When BaZr0.5Sn0.5O3 (alloy, Pm-3m) is measured, the band gap is 4.2 eV (UV-vis diffuse reflectance at room temperature). Within HSE06, SnZrBa$_{2}$O$_{6}$ in P4/mmm is found to have a calculated VBM–CBM gap of 4.00 eV.
Within LDA, Bi$_{2}$Se$_{5}$ in C2/m is found to have an electronic density of states near the Fermi level (within about 0.2 eV) of 0.083 states/eV per atom.
Au$_{4}$Al$_{3}$Ca in P4/mmm was studied in BEEF-vdW, where its heat of formation equals -0.36 eV/atom.
Within HSE06, BiLi$_{3}$Te$_{4}$ in Cmmm (remark: without LO-TO splitting) is found to have a top zone-centre optical mode of 265 cm⁻¹.